DFT results

Ag9Au5 (space group P3m1) | PET-OMAD-S (machine-learned potential) | GH 37.47 GPa | Hill-averaged Young's modulus 102.7 GPa | c11 188.5 GPa | c12 111.3 GPa | c13 97.33 GPa | c33 193.4 GPa
CoCu2 (space group P-3m1), on the lattice of PtCu2 | r2SCAN | magnetization M 0.65 μ_B/atom
Au2Ga3Al3 (space group P-4m2) | PBEsol | formation energy from the elements -0.09 eV/atom
Sr2ZrFeO6 (space group Fm-3m) | AM05 (remark: doubtful: it includes the strain energy of another functional's geometry) | formation energy from the elements -2.60 eV/atom
Fe4Co3Ni (space group Im-3m), -2% uniaxial strain parallel to [111] | MEAM (force field) | volume per atom 11.5 Å^3/atom
TiTaAl6 (space group Cmmm), +3% biaxial strain in the (001) plane | PW91 | mean density of states in a window of roughly ±0.2 eV centred on EF 0.298 states/eV per atom
NaAuF4 (sodium tetrafluoroaurate) (space group I4/mcm) | PET-OMat-S (machine-learned potential) | volume per atom 14.8 Å^3/atom [measured: volume = 13.90 Å³/atom (diffraction)]
Mg3ZnO4 (space group Cmmm), -1.2% equibiaxial strain in (001) | MACE-MPA-0 (machine-learned potential) | strain energy per atom 2.990 meV/atom | mean in-plane normal stress in the tension-positive convention -4.156 GPa
NiCu (space group Pm-3m) | PET-OMat-S (machine-learned potential) (remark: without LO-TO splitting) | highest phonon wavenumber at q = 0 (without LO–TO splitting) 265 cm^-1
TmFe4Al8 (space group I4/mmm) | PBE | formation energy from the elements -0.43 eV/atom
HfTi3O8 (space group C2/m), +4.5% equibiaxial strain in (100) | MACE-MPA-0+D3(BJ) (machine-learned potential) | strain energy per atom 41.35 meV/atom | mean in-plane normal stress in the tension-positive convention 13.41 GPa
In3AlO6 (space group R3) | revPBE | electron effective mass m* 0.20 m_e
WPdGe2 (space group P21) | PBE | ρ 11.43 g/cm³ | mean nearest-neighbour (NN) spacing 2.564 Å | length of lattice vector a 5.008 Å | lattice parameter b 4.902 Å | c-axis length 5.161 Å | conventional-cell β 92.24 degrees
SnCdS2 (space group P-6m2), at the lattice parameters of SnHgS2 | PBE0@PBE | calculated electronic band gap 1.49 eV
WPBr (space group P-6m2) | PET-OMat-S (machine-learned potential) (remark: doubtful: it includes the strain energy of another functional's geometry) | formation energy from the elements 0.25 eV/atom
FeCoB2 (space group I-4m2) | SCAN | magnetization M 0.46 μ_B/atom